DFT results

According to AK13, zirconium-site tungsten (W_Zr) in cubic zirconium vanadate in Pa-3 (site fraction 1/4) (remark: doubtful: the moment doesn't fit the electron count, so bands are partly filled on this k-mesh) has a total spin magnetic moment of the cell of 0.500 μ_B and a largest local spin magnetic moment μ_spin of 0.201 μ_B. At the DFT-PBEsol level, CaV2O5 in Cmcm (remark: doubtful) shows a CBM effective mass of 2.69 m_0. At the optB88-vdW level, a neutral missing hafnium atom (v_Hf) (site 2 of 2) in Hf2Zr2NbS10 in P3m1 (45-atom host supercell) (remark: doubtful: the cells may differ in a second way, such as a distortion that only some of them made, so their differences needn't come from the stated change) shows a DOS within ~0.4 eV of E_F of 0.144 states/eV per atom. According to DFT-PBEsol, PtAuB2 in F222 (remark: doubtful) has an extinction coefficient at 589 nm of 2.089. When ZnB4O7 (Cmcm) is measured, a = 10.85, b = 6.489, c = 5.173 Å (on the paper's own axes). According to DFT-r2SCAN, beta-zinc tetraborate has a cell length a of 10.83 Å, a cell parameter along the b axis of 6.487 Å and a unit-cell parameter c of 5.173 Å. According to PET-OMat-S (machine-learned potential), ordered ScTe0.5Se0.5(11-20) surface in P6_3/mmc (thickness t = 7.8 Å) has a surface formation energy of 0.74 J/m2. According to HSE06+D3(BJ), a 2D sheet of MgSc2Br6 in C2/m (2-layer-thick film) has a calculated band gap E_g of 0.00 eV. According to HISS, BaLa2SnO6(001) surface in P2_1/c (thickness t = 8.7 Å) has a calculated band gap E_g of 4.33 eV. According to HISS, TiAu2(101) surface in I4/mmm (thickness t = 6.3 Å) (remark: doubtful: it includes the strain energy of another functional's geometry) has a surface formation energy of 1.95 J/m2. At the EAM (force field) level, Fe5Co4Pd in P4/m (remark: without LO-TO splitting) shows a maximum zone-center phonon frequency (no LO-TO splitting) of 294 1/cm. According to DFT-HSE06, Sr4SiGeO8 in F222 has a mean Si–neighbor distance (4 nearest neighbors) of 1.649 Å. At the DFT-PBEsol level, ordered Hg0.25Zn0.75S(11-20) surface in P3m1 (thickness t = 9.6 Å) shows a conduction band minimum below the vacuum level of 4.19 eV. At the PET-MAD-S 1.6 (machine-learned potential) level, ordered HgS0.4Se0.6 in Cm shows a bulk modulus B of 49 GPa. According to RS-DDH, Sr2H2BrI in P4mm has a calculated largest spacing between adjacent energy levels near the Fermi level of 5.361 eV and a calculated energy gap between occupied and unoccupied states of 5.361 eV. At the DFT-HSE06 level, the (100) surface of Ca2CuFeO3Se in P4/nmm (9.5 Å film) shows a largest local spin magnetic moment μ_spin of 4.048 μ_B. According to r²SCAN+rVV10, the (001) surface of NbNiAs in Pnma (3.6 Å film) has a calculated band gap E_g of 0.00 eV.